Computed values

Task: estimate the r2SCAN+D3(BJ) result for OsKOCl₄ [C2/m, monoclinic].
Answer: density of states within about 0.2 eV of the Fermi level 0.541 states/eV per atom and spin polarisation near the Fermi level -69.79 %

Task: estimate the GGA-PBEsol result for Mg6La3Zn3AsP8 [P-62m] (middle pair).
Answer: interaction energy of the pair (negative for attraction) 0.000 eV

Q: What does r²SCAN give for the neutral Pb self-interstitial (Pbᵢ) in ordered PbSe₀.₂₅Te₀.₇₅ [Pm, monoclinic] (32-atom cell)?
A: The largest shift of a host atom is 0.675 Å.

Task: estimate the r²SCAN result for PdBaS₂ [Cmcm, orthorhombic].
Answer: volume 25.8 Å³/atom

Q: What does HSE give for a substitutional Se impurity at the Sb site (SeSb) (next to 1 Al and 3 Ga) in Al₃Ga₅As₆Sb₂ [Pm, monoclinic] (1 in 4) (remark: doubtful)?
A: The substitution energy is 0.10 eV.

Q: What does r2SCAN+D3(BJ) give for GaAlS₃ [Cc, monoclinic] (remark: doubtful: it includes the strain energy of another functional's geometry)?
A: The energy of mixing from Ga2S3 and Al2S3 in the I41md structure is 2.577 meV/atom.

Q: What does HSE give for Sr2Ir4InGe3 [C222]?
A: The density of states within about 0.4 eV of the Fermi level is 0.344 states/eV per atom.

When SiC (phase not stated) is measured, the mean surface energy is 2.8 J/m² (ceramic).
Q: What does WC give for the (010) facet of SiC [Cm, monoclinic] (4.4 Å film) (remark: doubtful: it includes the strain energy of another functional's geometry)?
A: The surface energy is 1.29 J/m2.

Q: What does MS0 give for Pt₂MoSi₃ [Pmc2₁, orthorhombic]?
A: The calculated band gap is 0.00 eV.

Q: What does GGA-PBEsol give for L12 Cu₃Au [Pm-3m, cubic]?
A: The density of states within about 0.4 eV of the Fermi level is 0.284 states/eV per atom.

Q: What does MACE-MPA-0 (machine-learned potential) give for the (110) surface of VTaNbC3 [I4mm] (8.7 Å film)?
A: The surface energy is 1.57 J/m2.

Task: estimate the PET-OMat-S (machine-learned potential) result for Ag2CdHg3Al2S8 [C2].
Answer: formation energy -0.46 eV/atom

Experiment gives SnCu2S3 (Cc) an ionisation energy of 5.18 eV (powder, photoemission yield spectroscopy).
Q: What does r²SCAN give for the (010) facet of SnCu₂S₃ [Imm2, orthorhombic] (11.4 Å film)?
A: The ionization potential is 4.84 eV.

Task: estimate the HSE03 result for ordered InP₀.₂As₀.₈ [Imm2, orthorhombic].
Answer: calculated band gap 0.43 eV

Task: estimate the HISS result for a (11-20)-oriented slab of GaPt₂Mg₄Ge (about 11 Å thick (on the ordered crystal's own axes)).
Answer: work function 4.31 eV

Q: What does r2SCAN+rVV10 give for the (001) facet of KGeTe₃ [P-1, triclinic] (13.0 Å film)?
A: The calculated band gap is 0.69 eV.